BiSbSe3 (R3m, No. 160), ε_biax = +0.5% in the (0001) plane; PBE+D3(BJ); cell parameter a 4.106 Å; length of lattice vector c 28.09 Å; ρ 6.896 g cm⁻³; mean NN distance 2.869 Å; minimum distance from Bi to its nearest neighbors 2.861 Å; longest Bi bond length in the first coordination shell 3.060 Å
CoPdGeSi (Pmn2_1, No. 31); SevenNet-0 (machine-learned potential) (remark: doubtful: it relaxed to a cell whose proportions differ from the given one's by over 8%); heat of formation -0.42 eV atom⁻¹
TaWCo6 (P4/mmm, No. 123); EAM (force field); bulk modulus B 213 GPa
Pb2SSe (R-3m, No. 166), ε_biax = +1.5% in the (0001) plane; PBEsol; strain perpendicular to the (0001) plane -1.638 %
Ag (Fm-3m, No. 225); EAM (force field); energy relative to the R-3m phase -0.80 meV/atom
HfZrTi2N4 (Pmmm, No. 47), ε_biax = +2.4% in the (100) plane; SevenNet-l3i5 (machine-learned potential); energy difference ΔE with respect to the unstrained lattice 18.44 meV/atom; mean biaxial stress (tension positive) 11.00 GPa
CdGa5P4 (R3m, No. 160); r2SCAN+rVV10; mean density of states in a window of roughly ±0.2 eV centred on EF 0.247 states/eV per atom
BaSrTi2O6 (Pmm2, No. 25); PBE; heat of formation -3.27 eV atom⁻¹
MgZn3S3Se (R3m, No. 160); PET-OMAD-S (machine-learned potential); cell volume per atom 20.8 A^3/atom
CaPbRu2O6 (I-42m, No. 121); r2SCAN (remark: doubtful: it includes the strain energy of another functional's geometry); heat of formation -1.61 eV atom⁻¹
Nb2O5 (Cmmm, No. 65), under uniaxial strain of +2.4% in the [100] direction, other dimensions fixed; revPBE (remark: doubtful: it includes the strain energy of another functional's geometry); energy difference ΔE with respect to the unstrained lattice -7.238 meV/atom
Ta3AlC2 (P6_3/mmc, No. 194); r2SCAN; mean density of states in a window of roughly ±0.4 eV centred on EF 0.171 states/eV per atom
MgZn4O5 (Imm2, No. 44), +1.2% strain applied along the [010] axis; PBEsol; CBM effective mass 0.18 m₀
Na2Pb2Cl3I3 (P-4m2); PET-OMat-S+D3(BJ) (machine-learned potential); cell volume per atom 42.4 A^3/atom
Si7C6Ge (R3m, No. 160), at p = 1 GPa; r2SCAN+rVV10 (remark: doubtful: the k-mesh, or the interpolation on it, may be too coarse); cell volume per atom 11.7 A^3/atom
RuCo2NiSi8 (P2/m, No. 10), (001) in-plane biaxial strain of +1%, no out-of-plane cell relaxation; PBEsol; mean NN distance 2.321 Å; minimum distance from Co to its nearest neighbors 2.278 Å; longest Co bond length in the first coordination shell 2.350 Å
LaH2F (P6/mmm, No. 191); WC; heat of formation -1.71 eV atom⁻¹
CdHgSSe (P3m1); Stillinger-Weber (force field); C44 25.11 GPa; Poisson's ratio (Voigt–Reuss–Hill average) 0.297; vL (polycrystal) 3.801 km s⁻¹; vt (polycrystal) 2.042 km s⁻¹; θD^el 228.1 K
tetragonal SnO; LDA; mean density of states in a window of roughly ±0.2 eV centred on EF 0.058 states/eV per atom
SbTe4 (P4/mcc, No. 124); PBE; lowest optical-branch frequency at the BZ center (negative for an imaginary mode) -27.39 cm^-1
Ga4PBiSb2 (I-4, No. 82); PET-OMat-S (machine-learned potential); heat of formation -0.13 eV atom⁻¹
TaWC2 (Pmm2, No. 25); r2SCAN; cell parameter a 2.857 Å; unit-cell edge length b 2.979 Å; length of lattice vector c 5.159 Å; ρ 14.71 g cm⁻³; mean NN distance 2.216 Å
BaGe (Cmcm); r2SCAN (remark: doubtful: it includes the strain energy of another functional's geometry); heat of formation -0.70 eV atom⁻¹
WMoS4 (Pmma, No. 51); optB88-vdW; heat of formation -1.06 eV atom⁻¹
RuNiAl2 (P4/mmm, No. 123); PBE; mean density of states in a window of roughly ±0.2 eV centred on EF 0.344 states/eV per atom; mean carrier speed at the Fermi energy 5.340 10⁵ m/s
PtS2 (Pnnm); PBEsol; cell volume per atom 17.6 A^3/atom; vs measured: PtS2 (P-3m1): volume = 18.26 Å³/atom (diffraction)
Sr2FeMnO6 (Fm-3m, No. 225); PET-OMat-S (machine-learned potential); lowest optical-branch frequency at the BZ center (negative for an imaginary mode) -28.04 cm^-1
SiC (P-6m2, No. 187), ε_biax = +3.6% in the (0001) plane; rev-vdW-DF2; CBM effective mass 0.35 m₀; vs measured: unstrained SiC (α, wurtzite, P63mc): electron mass = 0.6 m_e
NaLiSe2 (P3m1, No. 156); SevenNet-l3i5 (machine-learned potential); cell volume per atom 23.0 A^3/atom
NaLaSbI (P4/mmm, No. 123); PET-OMat-S (machine-learned potential); G_VRH 17.64 GPa; Young's modulus E in the Hill approximation 45.35 GPa; C11 64.52 GPa; C12 37.64 GPa; C13 12.82 GPa; C33 64.35 GPa
PbZr3O4F6 (Fm-3m), +1.5% biaxial strain in the (001) plane; PBEsol; energy difference ΔE with respect to the unstrained lattice 3.415 meV/atom; mean biaxial stress (tension positive) 3.419 GPa
Hf3AlC2 MAX phase (P6_3/mmc, No. 194); r2SCAN+SOC; mean density of states in a window of roughly ±0.4 eV centred on EF 0.227 states/eV per atom